rhombohedral ScInS₂ in #166 was studied in GGA-PBEsol, where its cell volume per atom equals 21.5 Å³ per atom.

Within GGA-PBEsol, tetragonal MgCd₂HgS₄ in #121 is found to have a cell volume per atom of 24.3 Å³ per atom.

tetragonal LiAgSr₂As₂ in #115 was studied in SevenNet-l3i5+D3(BJ) (machine-learned potential), where its cell volume per atom equals 23.5 Å³ per atom.

Within HSE, MoSbAs in Cmc21 is found to have a cell volume per atom of 19.0 Å³ per atom.

Cu2PS4 in I-42m was studied in WC, where its cell volume per atom equals 18.7 Å³ per atom.

trigonal SrZnCdF₆ in #149 (+2% isotropic strain within the (0001) plane) was studied in LDA, where its cell volume per atom equals 14.5 Å³ per atom.

rhombohedral Mg₂Hg₂ZnTe₅ in #160 was studied in r2SCAN+D4, where its cell volume per atom equals 33.0 Å³ per atom.

Within HSE, Ca3Y in Pm-3m is found to have a cell volume per atom of 40.6 Å³ per atom.

orthorhombic Mo₂PtNi in #47 was studied in LDA, where its cell volume per atom equals 13.6 Å³ per atom.

monoclinic Al₃GaP₂Sb₂ in #6 was studied in GGA-PBEsol, where its cell volume per atom equals 24.3 Å³ per atom.

Within SevenNet-l3i5 (machine-learned potential), orthorhombic VRh in #65 (+0.8% axial strain in the [001] direction) is found to have a cell volume per atom of 13.8 Å³ per atom. In the lab, unstrained VRh (P4/mmm) shows a volume of 13.58 Å³/atom (diffraction).

RbMgTlF4 in I4mm was studied in LDA, where its cell volume per atom equals 15.1 Å³ per atom.

rhombohedral InAsO₃ in #160 was studied in LDA, where its cell volume per atom equals 15.0 Å³ per atom.

Within r2SCAN+D3(BJ), monoclinic Mo₂W₂Se₃S₅ in #8 is found to have a cell volume per atom of 18.9 Å³ per atom.

tetragonal GaAl₄N₂P₃ in #119 (+0.8% isotropic strain within the (001) plane) was studied in HSE, where its cell volume per atom equals 15.8 Å³ per atom.

Within r²SCAN, monoclinic Ca₄Co₄BCSi₂ in #12 is found to have a cell volume per atom of 17.3 Å³ per atom.